First-principles data

## H3Lu3Se2Te in R32, No. 155
DSH results
calculated band-gap energy: 2.3 eV

## (101)-oriented IrLi4O4 surface in I4/m, No. 87, 9.8 Å thick
HSE06 results
remark: not the ground state; doubtful: two programs disagree under PBEsol
calculated band-gap energy: 2.5 eV

## NaRaIrH6 in F-43m, (110) surface, 8.4 Å film
HISS+SOC results
remark: doubtful: the cells may differ in a second way, such as a distortion that only some of them made, so their differences needn't come from the stated change
calculated band-gap energy: 4.2 eV

## (110)-oriented ordered Zr0.2Ti0.8Fe surface in P4/mmm, No. 123, 6.3 Å thick
PBEsol results
calculated band-gap energy: 0.0 eV

## (100)-oriented Ca2HfO4 surface in Pbam, No. 55, 5.7 Å thick
HSE06 results
calculated band-gap energy: 3.0 eV

## CsKLiSb in P21/m, No. 11
r2SCANh results
calculated band-gap energy: 1.9 eV

## BrH3O in R3m, No. 160, sheet, 1 layer thick
HSEsol results
calculated band-gap energy: 6.5 eV

## (110)-oriented CoRhTiZn surface in F-43m, No. 216, 10.4 Å thick
r2SCAN+rVV10 results
calculated band-gap energy: 0.0 eV

## Ga2In3Mg4, (110) film, ca. 8 Å thick, in the ordered crystal's own setting, outermost In sites occupied by Al
HSE06 results
calculated band-gap energy: 0.0 eV

## Sr5AgZn4 in P4/mmm, (110) surface, 5.4 Å film
HSE06 results
calculated band-gap energy: 0.0 eV

## (110)-oriented Au2HfZn surface in Fm-3m, No. 225, 4.6 Å thick
r2SCAN results
calculated band-gap energy: 0.0 eV

## Cl2Se2Th in C2/m, No. 12, sheet, 1 layer thick
r2SCAN+D3(BJ) results
calculated band-gap energy: 2.3 eV

## (010)-oriented Cd2P4Sr3 surface in C2/m, No. 12, 4.3 Å thick
PBEsol results
calculated band-gap energy: 0.4 eV

## (101)-oriented Bi4PdRh surface in P4/mmm, No. 123, 7.7 Å thick
LDA results
calculated band-gap energy: 0.0 eV

## SiC in Amm2, (010) surface, 15.7 Å film
LDA results
calculated band-gap energy: 0.0 eV
measured: bulk SiC (6-layer polytype, P63mc): band gap 3.02 eV (an indirect gap, less the exciton's binding energy, at 4.2 K, by photoluminescence)

## Br3Cs in Pnma, No. 62
HSE06 results
calculated band-gap energy: 3.5 eV

## (110)-oriented FeGaHfIr surface in F-43m, No. 216, 4.3 Å thick
MS0 results
calculated band-gap energy: 0.0 eV

## ordered In0.6Al0.4P0.8As0.2 in C2, No. 5
PBEsol results
calculated band-gap energy: 1.3 eV

## Au2ZnAt4 in I-42m, (101) surface, 17.1 Å film
HSE06 results
calculated band-gap energy: 1.6 eV

## (100)-oriented SbTeU surface in P4/nmm, No. 129, 6.4 Å thick
HSE06 results
calculated band-gap energy: 0.0 eV
measured: bulk SbTeU (P4/nmm): band gap 0 eV (a metal, no gap)

## Au3Ge2 in P-1
LDA results
calculated band-gap energy: 0.0 eV

## (100)-oriented ordered Sn0.25Ge0.75 surface in C2, No. 5, 10.4 Å layer with hydrogen surface passivation
HSE06 results
calculated band-gap energy: 1.2 eV

## Cu3SbSe4 in Pmm2, No. 25
HSE06 results
calculated band-gap energy: 0.0 eV
measured: Cu3SbSe4 (I-42m): band gap 0.3 eV (polycrystal, Goldsmid-Sharp thermal gap from the measured Seebeck maximum)

## (11-20)-oriented AuBa2Cu surface in R3m, No. 160, 4.5 Å thick
r2SCAN results
calculated band-gap energy: 0.0 eV